First-principles data

Formula & Space group & System & Method & Remark & Result & observed \\
\hline
triclinic TaNbV$_{2}$O$_{10}$ & P1, #1 & neutral O vacancy (Vac$_{O}$) (site 8 of 10), calculated in a cell of 28 atoms & PBEsol+DMFT & - & largest long-lived d-shell local moment in the paramagnetic state 0.988 Bohr magnetons; max. instantaneous d moment 1.638 Bohr magnetons & - \\
tetragonal Co$_{9}$B$_{2}$Si$_{4}$ & I$\bar{4}$2m, #121 & neutral Co vacancy (V$_{Co}$) (4-fold site), 30-site supercell, all Δμ = 0 relative to the elemental phases & PET-OMat-S (machine-learned potential) & - & ΔE$_{f}$ 1.09 eV & - \\
orthorhombic In$_{3}$GaN$_{2}$As$_{2}$ & Cmm2, #35 & neutral As antisite on the N site (As$_{N}$), calculated in a cell of 32 atoms & r²SCAN+SOC & - & density of states within about 0.4 eV of the Fermi energy 0.116 states/eV per atom & - \\
tetragonal MgSc$_{3}$Fe$_{2}$ & P4/mmm, #123 & - & HSE12s & - & density of states within about 0.2 eV of the Fermi energy 0.631 states/eV per atom & - \\
tetragonal Sr$_{4}$SbAs & P4/mmm, #123 & Ca atom occupying a Sr lattice site (Ca$_{Sr}$), 1-in-16 replacement & GGA-PBEsol & - & substitution energy E$_{sub}$ 0.05 eV & - \\
ReAl12 & Im-3 & - & LDA & - & density of states within about 0.4 eV of the Fermi energy 0.251 states/eV per atom & - \\
orthorhombic BaSrSi$_{3}$ & Amm2, #38 & - & LAK & doubtful: it includes the strain energy of another functional's geometry & heat of formation -0.33 eV per atom & - \\
monoclinic TaPt$_{2}$S$_{2}$Se$_{4}$ & Cm, #8 & 2D form, thickness 1 layer & HSE06+D3(BJ) & doubtful & density of states within about 0.2 eV of the Fermi energy 0.305 states/eV per atom & - \\
orthorhombic Sc$_{2}$NiAs & Amm2, #38 & (010) slab, 3.7 Å thin film & HSE & - & theoretical bandgap energy 0.00 eV & - \\
orthorhombic Zn$_{2}$SSe & Pmm2, #25 & neutral Zn antisite on the S site (Zn$_{S}$) (site 1 of 3), calculated in a cell of 24 atoms & PBE0-1/3 & doubtful & cell spin magnetic moment 0.250 Bohr magnetons; maximum site-projected spin moment 0.035 Bohr magnetons & - \\
Nb3Rh & Pm-3n & Sb substituting for Nb, 1 in 24 & GGA-PBEsol & - & density of states within about 0.4 eV of the Fermi energy 0.881 states/eV per atom & - \\
monoclinic Pd$_{7}$Ni$_{5}$ & C2/m, #12 & (100) slab, 10.9 Å thin film & r²SCAN & - & ⟨d$_{NN}$⟩ 2.536 Å; vertical distance between the film's topmost and bottommost nuclei 9.318 Å; smallest interatomic separation 2.428 Å & - \\
MnPtF6 & R-3 & - & PET-OMat-S (machine-learned potential) & not the ground state & atomic volume 14.4 Å3/atom & volume 13.30 Å³/atom (diffraction) \\
cubic Y$_{6}$Al$_{2}$O & Fm$\bar{3}$m, #225 & - & GGA-PBEsol & - & atomic volume 23.5 Å3/atom & - \\
trigonal La$_{2}$Pt$_{6}$Zn & P$\bar{3}$m1, #164 & - & vdW-DF-cx & doubtful: it includes the strain energy of another functional's geometry & heat of formation -0.86 eV per atom & - \\
tetragonal Cs$_{2}$PdH$_{4}$ & P4$_{2}$/mnm, #136 & neutral Pd vacancy (V$_{Pd}$), calculated in a cell of 28 atoms & DD-PBE0 & - & theoretical widest DOS gap near the Fermi level E$_{F}$ 4.413 eV; theoretical gap between the highest occupied and lowest unoccupied levels 4.413 eV & - \\
tetragonal Pd$_{4}$Bi$_{3}$ & I4/mmm, #139 & - & GGA-PBEsol & - & a-axis lattice constant 3.519 Å; lattice constant c 22.11 Å; calculated density 12.77 g/cm³; ⟨d$_{NN}$⟩ 2.921 Å; smallest interatomic separation 2.858 Å & - \\
orthorhombic TiRh$_{6}$Al$_{5}$ & Cmmm, #65 & (010) slab, 12.6 Å thin film & mBEEF & - & theoretical bandgap energy 0.00 eV & - \\
monoclinic PtAuMgAg & P2/m, #10 & - & BEEF-vdW & doubtful: it includes the strain energy of another functional's geometry & energy of mixing ΔE$_{mix}$ (reference states: PtAuAg$_{2}$ and PtAuMg$_{2}$, both in space group R$\bar{3}$m) -45.10 meV/atom & - \\
monoclinic Hf$_{2}$Ta$_{2}$S$_{3}$Se$_{5}$ & Pm, #6 & 2D form, thickness 1 layer & r²SCAN+D3(BJ) & doubtful & work function φ 5.26 eV & - \\
trigonal La$_{3}$RhPt$_{2}$In$_{3}$ & P31m, #157 & neutral native In interstitial (In$_{i}$), 27-site supercell, all Δμ = 0 relative to the elemental phases & r²SCAN+rVV10 & doubtful: a label or description may not fit the structure that was computed & ΔE$_{f}$ 2.31 eV & - \\
triclinic Ga$_{2}$TeSe & P$\bar{1}$, #2 & neutral Ga vacancy (V$_{Ga}$) (site 2 of 4), calculated in a cell of 32 atoms & r²SCAN+D3(BJ) & - & theoretical widest DOS gap near the Fermi level E$_{F}$ 0.644 eV; theoretical gap between the highest occupied and lowest unoccupied levels 0.000 eV & GaTe0.5Se0.5 (alloy, monoclinic, C2/m): band gap 1.8 eV (nanostructure, photoluminescence) \\
Mo$_{3}$S$_{5}$Te & - & P atom occupying a S lattice site (P$_{S}$) (site 3 of 5) in a sheet, 1-in-15 replacement & HSEsol & doubtful & VBM depth below vacuum 5.63 eV & - \\
α-Sn & Fd-3m & (311) surface, 9.9 Å film, hydrogen-capped & GGA-PBEsol & - & surface energy referenced to the bulk and molecular H$_{2}$ 0.575 J/m2 & - \\
tetragonal Ti$_{2}$NbWCo$_{2}$ & I4/mmm, #139 & - & SevenNet-0 (machine-learned potential) & - & heat of formation -0.27 eV per atom & - \\
Ga2S3 & Cm & (010) surface, 7.3 Å film & HSE & doubtful: it includes the strain energy of another functional's geometry & surface formation energy 0.29 J/m2 & - \\
RbVBr$_{3}$ & - & (10$\bar{1}$0)-oriented film, around 13 angstroms thick, outermost rubidium swapped out for sodium & GGA-PBEsol & - & maximum site-projected spin moment 2.592 Bohr magnetons & - \\
rhombohedral CsRb$_{3}$Gd$_{4}$Se$_{8}$ & R$\bar{3}$m, #166 & - & r²SCAN & - & atomic volume 31.9 Å3/atom & - \\
In2MnZr2S6 & C2/m & (010) surface, 10.9 Å film & r²SCAN & not the ground state & magnetization M 0.45 μ_B/atom & - \\
Li3N & P6/mmm & O substituting for N, 1 in 8 & r²SCAN & - & a-axis lattice constant 3.593 Å; lattice constant c 3.864 Å; average distance from the dopant site to its 8 nearest neighbors 2.083 Å & - \\
tetragonal In$_{3}$NP$_{2}$ & I$\bar{4}$m2, #119 & Fe atom occupying an In lattice site (Fe$_{In}$) (next to 2 N and 2 P), 1-in-15 replacement & TM & doubtful: it includes the strain energy of another functional's geometry & substitution energy E$_{sub}$ 1.36 eV & - \\
layered LiMoO$_{2}$ & R$\bar{3}$m, #166 & neutral Li vacancy (V$_{Li}$), 28-site supercell, all Δμ = 0 relative to the elemental phases & TM & doubtful: it includes the strain energy of another functional's geometry & ΔE$_{f}$ 2.37 eV & - \\